Compound	Symmetry	Case	expt.	Theory	Remark	Calculated band gap [eV]
monoclinic Cd5Zn3S7Te	Cm	-	-	hybrid DFT (HSE06)	-	2.00
MoSe2	C2/m	at 1.5 GPa	MoSe2 (2H, P63/mmc) at ambient pressure: band gap = 1.1 eV (indirect)	rev-vdW-DF2	-	0.00
3R-copper indium oxide	-	[0001]–[11-20] shear strain: +1.12%	-	vdW-DF-cx	-	0.45
A15 V3Au	Pm-3n	-0.5% uniaxial strain parallel to [001]	unstrained V3Au (A15, Pm-3n): band gap = 0 eV (a metal, no gap)	hybrid DFT (HSE06)	-	0.00
Zr2Ta3NbN2	P4mm	+0.8% biaxial strain in the (001) plane	-	hybrid DFT (HSE06)	-	0.00
tetragonal sulphur trioxide	P-42_1c	2 GPa	-	HSEsol	-	7.57
cubic MoReIrGe	F-43m	-	-	rSCAN	-	0.00
monoclinic ordered Y2Se0.5Te2.5	C2/m	-	-	DFT (LDA)	-	0.00
NaSbS2	C2/m	+1.5% biaxial strain in the (001) plane	unstrained NaSbS2 (monoclinic, C2/c): band gap = 1.73 eV (powder, 300 K, UV-Vis diffuse reflectance)	HSE06@PBE	-	0.81
tungstenite (tungsten disulphide)	P6_3/mmc	-	band gap = 1.35 eV (2H)	GW (G0W0@PBEsol)	-	1.52
hexagonal Sc3Ir2Ag3	P-62m	-	-	optB86b-vdW	-	0.00
tetragonal Al2CoCu2	I4/mmm	-	-	DFT (LDA)	-	0.00
monoclinic CCl3F3Si	C2/m	1.5 GPa	-	rVV10	-	5.70
orthorhombic BaBF5	Pmn2_1	-	-	WC	-	7.92
Cu2AuAl	P4/mmm	on the lattice of Pd2AuAl	-	DFT (r2SCAN)	-	0.00
hexagonal Y3CoInS7	P6_3	-	-	hybrid DFT (HSE06)	doubtful: the run may have ended in a false, metastable or unconverged electronic or spin state	0.00
trigonal TiSnS2Se2	P-3m1	-	-	PBE0	-	1.55
tetragonal Cu2InGaTe4	I-42m	-	Cu2InGaTe4 (alloy, I-42d): band gap = 1.27 eV (film, optical absorption)	hybrid DFT (HSE06)	-	0.80
trigonal SnV2S5Te	P3m1	+1.5% (0001) biaxial strain	-	PBEsol+SOC	-	0.00
rhombohedral TiBi2FeO6	R-3	-	-	vdW-DF-C09	-	0.00
B2NAs	P3m1	on the lattice of B2NP	-	DFT (r2SCAN)	-	0.00
LaScAl2O6	P-3m1	+1.5% uniaxial strain along [11-20], other dimensions held	-	PBE0	-	5.82
indium monoselenide	-	nanosheet	-	PBEsol+D3(BJ)	-	1.89
Hf2Zr2NbS10	P3m1	at 2 GPa	-	DFT (LDA)	-	0.00